Calculated properties

PBE predicts that Ta₂LiCsO₆ in No. 38 (remark: without LO-TO splitting) has a top zone-centre optical mode of 824 1/cm.
PBEsol predicts that Cr4AlSnC2 in P-6m2 (+2.4% biaxial strain in the (0001) plane, other dimensions held) has a mean nearest-neighbour distance of 2.180 angstrom, a smallest first-neighbour distance of carbon of 1.980 angstrom and a maximum first-shell C–neighbour separation r_max of 1.989 angstrom.
r2SCAN+rVV10 gives MoPdSe₄ in No. 10 (using the PtMoSe₄ cell parameters) a D(E) averaged from about 0.2 eV below to about 0.2 eV above EF of 0.603 states/eV per atom.
PBE+U predicts that CoSc₂Sr₂O₆ in No. 64 has a ΔHf of -2.96 eV per atom.
PBE gives Al4P2AsSb in Pmm2 (at 3 GPa) a softest optical mode frequency at q = 0 (negative if unstable) of 67.26 1/cm.
When MnGa2S4 (I-4) is measured, a = 5.46 Å (single crystal, X-ray diffraction). When MnGa2S4 (α, C2/c) is measured, the density is 3.6 g/cm³ (X-ray density). PBE gives defect chalcopyrite manganese thiogallate a ρ of 3.401 g cm⁻³, a mean nearest-neighbour distance of 2.338 angstrom, a lattice constant a of 5.484 angstrom, a c-axis lattice parameter of 10.48 angstrom and an average distance from the Mn site to its 4 nearest neighbors of 2.411 angstrom.
PBE predicts that HfSiSe in P4/nmm (on the lattice of HfSiTe) has a calculated bandgap energy of 0.00 eV.
Experiment gives C (Fd-3m) a bulk modulus of 442 GPa (cubic, 298 K). GFN1-xTB (tight binding) predicts that diamond (carbon) has a bulk modulus B0 of 530 GPa.
In the lab, Tl2S (R-3) shows a density of 8460 kg/m³ (298 K). PBEsol gives thallium(I) sulfide in No. 194 a ρ of 9.488 g cm⁻³, a mean nearest-neighbour distance of 3.099 angstrom, a lattice constant a of 5.219 angstrom, a c-axis lattice parameter of 6.541 angstrom and a mean first-shell distance ⟨R⟩ for the Tl site of 3.337 angstrom.
PET-OMat-S (machine-learned potential) predicts that YHf2Ta in Pmm2 (remark: without LO-TO splitting) has a top zone-centre optical mode of 137 1/cm.
LDA predicts that InPdLi₂ in No. 216 (pressure: 5 GPa) has a D(E) averaged from about 0.2 eV below to about 0.2 eV above EF of 0.342 states/eV per atom and an average vF of 9.376 10⁵ m/s.
r2SCAN predicts that Nb₃Zr₂N₅ in No. 166 (pressure: 1.5 GPa) has a relative volume variation of -0.497 %.
PBE gives MgH4O2Cl2 in C2/m (+3.38% shear strain between [001] and [010]) an E_strained − E_unstrained of 0.192 meV per atom and a τ of 0.140 GPa.
PBE+D3 gives K₃HI₂ in No. 123 (using the Rb₃HI₂ cell parameters) an effective mass of electrons of 0.48 m_e.
PBE predicts that PdAg in No. 156 (+1.2% (112̄0) biaxial strain) has a D(E) averaged from about 0.2 eV below to about 0.2 eV above EF of 0.754 states/eV per atom, an average vF of 4.274 10⁵ m/s, an E_strained − E_unstrained of 2.802 meV per atom and an average in-plane stress (σxx + σyy)/2 (tensile > 0) of 2.270 GPa.
LAK gives In₅NAs₄ in No. 160 (under +6.75% shear between [0001] and [11̄00]) a calculated bandgap energy of 0.00 eV.
PBEsol predicts that PtPd in No. 44 (using the NiPt cell parameters) has a mean nearest-neighbour distance of 2.605 angstrom and an average distance from the Pd site to its 12 nearest neighbors of 2.628 angstrom.
PBE gives a sheet of Bi2ScSbSe2Te4 (+1.5% biaxial strain in its plane) an effective mass of electrons of 0.19 m_e.
PET-MAD-S 1.6 (machine-learned potential) predicts that AlGaIn₂As₄ in No. 156 has a mean atomic volume of 25.6 Å³ per atom.
PBE gives ordered AlP₀.₅As₀.₅ in No. 8 (+1.6% (001) biaxial strain) a mean atomic volume of 22.7 Å³ per atom.
r2SCAN+rVV10 gives MoTiGe₄ in No. 13 (remark: doubtful: it includes the strain energy of another functional's geometry) a ΔHf of -0.22 eV per atom.
LDA predicts that Co₃Pd₂ in No. 166 (+1.6% (001) biaxial strain) has a D(E) averaged from about 0.2 eV below to about 0.2 eV above EF of 1.064 states/eV per atom, a spin polarization near EF of -69.69 % and a largest single-site spin moment (m_max) of 1.876 Bohr magnetons.
PBEsol predicts that MoTiGe in No. 189 has a D(E) averaged from about 0.2 eV below to about 0.2 eV above EF of 0.877 states/eV per atom.
PBE+D3(BJ) gives AgH₄YO₄ in No. 10 an effective mass of electrons of 0.43 m_e.
PET-OMat-S (machine-learned potential) predicts that ordered Ge₀.₁₂₅Si₀.₈₇₅C in No. 156 has a ΔHf of -0.17 eV per atom.
Experiment gives unstrained LaMnO3 (Pnma) a volume of 12.24 Å³/atom (298 K, diffraction). SevenNet-l3i5 (machine-learned potential) gives orthorhombic perovskite lanthanum manganite (-1.6% (001) biaxial strain) a mean atomic volume of 12.5 Å³ per atom.
Experiment gives LuAuSn (F-43m) at ambient pressure a volume of 23.58 Å³/atom (diffraction). MACE-MPA-0 (machine-learned potential) gives LuAuSn in P63mc (at 3 GPa) a mean atomic volume of 22.1 Å³ per atom.
r2SCAN+rVV10 gives ordered Si₀.₇₅Ge₀.₂₅ in No. 115 a mean atomic volume of 20.6 Å³ per atom.
PET-OMAD-S+D3(BJ) (machine-learned potential) predicts that In₅Sb₄Bi in No. 160 has a softest optical mode frequency at q = 0 (negative if unstable) of 22.45 1/cm.
PBEsol predicts that rock salt calcium selenide in No. 225 (under +1.12% shear between [001] and [110]) has a mean nearest-neighbour distance of 2.938 angstrom, a smallest first-neighbour distance of calcium of 2.938 angstrom and a maximum first-shell Ca–neighbour separation r_max of 2.938 angstrom.
SCAN predicts that MoTaS₂Se₂ in No. 156 has a D(E) averaged from about 0.2 eV below to about 0.2 eV above EF of 0.416 states/eV per atom.
LDA predicts that GeSi₅C₆ in No. 157 (+1% (101̄0) biaxial strain) has a mean atomic volume of 10.5 Å³ per atom.